DFT results

We ran PBEsol on CNTaW (#160) and found that its density of states within about 0.2 eV of the Fermi level is 0.324 states/eV per atom and its mean Fermi velocity is 6.621 10⁵ m/s.

As measured, AuLi2Sn (F-43m) at ambient pressure has a volume of 16.68 Å³/atom (diffraction). We ran PBEsol+D3(BJ) on AuLi2Sn (#216) (at p = 3 GPa) and found that its volume is 15.3 Å³/atom.